DFT results

r2SCAN gives a gallium substitutional on silicon (Ga_Si) in Cr3Si-type Mo₃Si (1 of 8 replaced) a lattice constant a of 4.897 Å, a mean distance from the doped site to its 12 nearest neighbours of 2.757 Å and a change in volume per atom of 0.389 %. r2SCAN predicts that Ti₃CN₂ (P-3m1) has a lattice constant a of 3.019 Å and a lattice constant c of 7.401 Å. PBE gives a bismuth substitutional on arsenic (Bi_As) in tetragonal Mn₂As (P4/nmm) (1 of 8 replaced) a lattice constant a of 3.662 Å, a lattice constant c of 6.362 Å, a mean distance from the doped site to its 9 nearest neighbours of 2.743 Å and a change in volume per atom of 3.620 %. PBE gives an aluminum substitutional on germanium (Al_Ge) in TiTaSiGe (Pmm2) (doped with 12.5% aluminum) a lattice constant a of 2.957 Å, a lattice constant b of 4.234 Å, a lattice constant c of 5.140 Å, a mean distance from the doped site to its 12 nearest neighbours of 2.836 Å and a change in volume per atom of -0.029 %. r2SCAN predicts that a cadmium substitutional on gallium (Cd_Ga) in chalcopyrite LiGaTe₂ (1 of 10 replaced) has a lattice constant a of 6.378 Å, a lattice constant c of 11.90 Å, a mean distance from the doped site to its 4 nearest neighbours of 2.814 Å and a change in volume per atom of 0.725 %. PBEsol predicts that an indium substitutional on tin (In_Sn) in PbSnSSe (R3m) (1 of 7 replaced) has a lattice constant a of 4.189 Å, a lattice constant c of 20.41 Å, a mean distance from the doped site to its 6 nearest neighbours of 2.871 Å and a change in volume per atom of -0.594 %. When NaGaSi2O6 (C2/c) is measured, a = 9.555, b = 8.701, c = 5.269 Å (single crystal, 295 K, single-crystal X-ray diffraction, on the paper's own axes). PBEsol predicts that NaGaSi₂O₆ (C2/c) has a lattice constant a of 9.607 Å, a lattice constant b of 8.724 Å, a lattice constant c of 5.295 Å, a density of 3.848 g/cm³, a mean distance to the nearest neighbour of 1.731 Å and a β of the conventional cell of 107.7 °. PBE+D3(BJ) gives a chlorine substitutional on sulfur (Cl_S) (next to 3 Hf) in HfZrS₂Se₂ (P3m1) (1-in-8 doping, with +1% equibiaxial strain parallel to (0001)) a lattice constant a of 3.709 Å, a lattice constant c of 11.80 Å, a mean distance from the doped site to its 3 nearest neighbours of 2.675 Å and a change in volume per atom of 0.429 %.